{"compound": "ordered Sc₀.₅In₀.₂₅Al₀.₂₅N", "space_group": "R3̄m, No. 166", "method": "HSE03", "calculated min. direct gap [eV]": 3.187}
{"compound": "Rb₂AgPO₄", "space_group": "P2₁/m, No. 11", "method": "vdW-DF", "calculated min. direct gap [eV]": 2.517}
{"compound": "AgNaBeF₄", "space_group": "P6₃, No. 173", "method": "vdW-DF-cx", "calculated min. direct gap [eV]": 2.610}
{"compound": "PbCl2-type SnCl₂", "system": "+4.5% equibiaxial strain in (100), other strain components zero", "method": "HSE06@PBE", "calculated min. direct gap [eV]": 4.175, "measured": "unstrained SnCl2 (Pnma): band gap 3.9 eV"}
{"compound": "cubic CsPbBr3", "space_group": "Pm-3m", "method": "GW (G0W0 from LDA)", "calculated min. direct gap [eV]": 2.449}
{"compound": "BN", "system": "free-standing 2D crystal", "method": "LDA", "calculated min. direct gap [eV]": 4.598}
{"compound": "Hf₃Si₃N₈", "space_group": "P6̄, No. 174", "method": "GLLB-SC", "calculated min. direct gap [eV]": 4.276}
{"compound": "Li₃AgCl₃Br", "space_group": "I4mm, No. 107", "method": "HSE06@PBE", "calculated min. direct gap [eV]": 4.782}
{"compound": "LuYAl₂O₆", "space_group": "P4/mmm, No. 123", "method": "HSE06@PBE", "calculated min. direct gap [eV]": 5.518}
{"compound": "ordered In₀.₅Ga₀.₅AlO₃", "space_group": "R3, No. 146", "system": "+2.4% equibiaxial strain in (0001), other strain components zero", "method": "PBE0@PBE", "calculated min. direct gap [eV]": 4.927}
{"compound": "ordered AlP₀.₅As₀.₅", "space_group": "P3m1, No. 156", "system": "uniaxially strained by -1.6% along [0001]", "method": "GW (G0W0 from PBE)", "calculated min. direct gap [eV]": 2.669}
{"compound": "SnPtS4", "space_group": "P3m1", "method": "LDA", "calculated min. direct gap [eV]": 1.400}
{"compound": "Pb₆OTe₅", "space_group": "C2/m, No. 12", "method": "HSE06@PBE", "calculated min. direct gap [eV]": 0.968}
{"compound": "ordered Si₀.₅Ge₂.₅N₄", "space_group": "Pm, No. 6", "method": "HSE03", "calculated min. direct gap [eV]": 3.789}
{"compound": "ordered Mg₀.₅Cd₀.₂₅Zn₀.₂₅O", "space_group": "P3m1, No. 156", "method": "PBEsol", "calculated min. direct gap [eV]": 0.916}
{"compound": "HfTi3O8", "space_group": "Pmmm", "system": "+1.6% uniaxial strain along [010]", "method": "GFN1-xTB (tight binding)", "calculated min. direct gap [eV]": 1.343}
{"compound": "ordered In₀.₅Ga₀.₅P₀.₅As₀.₅", "space_group": "R3m, No. 160", "method": "HSE06", "calculated min. direct gap [eV]": 0.455}
{"compound": "3C-SiC", "space_group": "F4̄3m, No. 216", "method": "r2SCAN", "calculated min. direct gap [eV]": 5.061, "measured": "smallest direct gap 6.0 eV (3C, 298 K)"}
{"compound": "FeP₂S₄", "space_group": "Pnma, No. 62", "system": "P = 3 GPa", "method": "HSEsol", "remark": "doubtful", "calculated min. direct gap [eV]": 1.508}
{"compound": "CaC2-type BaO₂", "method": "LDA", "calculated min. direct gap [eV]": 1.869}
{"compound": "ordered InSe₀.₅S₀.₅", "space_group": "P6̄m2, No. 187", "system": "-1% biaxial strain parallel to (0001)", "method": "r²SCAN+rVV10", "calculated min. direct gap [eV]": 1.153}
{"compound": "RbAsF₆", "space_group": "R3̄, No. 148", "system": "P = 3 GPa", "method": "HSE06@PBE", "calculated min. direct gap [eV]": 7.573}
{"compound": "Pb2BiNbO6", "space_group": "Pmm2", "system": "at 4 GPa", "method": "HSE06@PBE", "calculated min. direct gap [eV]": 2.104}
{"compound": "orthorhombic MgGeN₂", "system": "[001] axis strained by +1.5%, remaining dimensions unchanged", "method": "HSE06@PBE", "calculated min. direct gap [eV]": 4.022, "measured": "MgGeN2 (Pna21): band gap 4.28 eV (film, optical transmittance)"}
{"compound": "monoclinic InSe", "space_group": "C2/m", "method": "r²SCAN+rVV10", "calculated min. direct gap [eV]": 1.412, "measured": "InSe (rhombohedral, R3m): smallest direct gap 1.35 eV"}
{"compound": "PbSi₄Ge₅", "space_group": "I4̄m2, No. 119", "system": "+2% equibiaxial strain in (001), other strain components zero", "method": "r2SCAN", "calculated min. direct gap [eV]": 0.211}
{"compound": "zinc-blende AlP", "space_group": "F4̄3m, No. 216", "method": "GW (G0W0 from PBE)", "calculated min. direct gap [eV]": 4.203, "measured": "smallest direct gap 3.62 eV (zincblende, 300 K, excitonic gap, photoluminescence)"}
{"compound": "tetragonal PbTiO₃", "space_group": "P4mm, No. 99", "method": "HSE06", "calculated min. direct gap [eV]": 3.510}
{"compound": "SnSi2O6", "space_group": "C2", "method": "GW (G0W0 from PBE)", "calculated min. direct gap [eV]": 6.181}
{"compound": "ordered GaP₀.₅As₀.₅", "space_group": "R3m, No. 160", "method": "GW (G0W0 from PBE)", "calculated min. direct gap [eV]": 1.601, "measured": "GaP0.5As0.5 (alloy, F-43m): smallest direct gap 2.04 eV (polycrystal, 1e+17 carriers per cm³, 300 K, electroreflectance)"}
{"compound": "ordered Ge₀.₅Sn₀.₅O₂", "space_group": "Cmmm, No. 65", "system": "uniaxially strained by -3% along [010]", "method": "HSE06@PBE", "calculated min. direct gap [eV]": 2.923}
{"compound": "6H-ZnS", "space_group": "P6₃mc, No. 186", "system": "P63mc starting geometry (form 2)", "method": "r2SCAN", "calculated min. direct gap [eV]": 2.742, "measured": "band gap 3.84 eV (6H)"}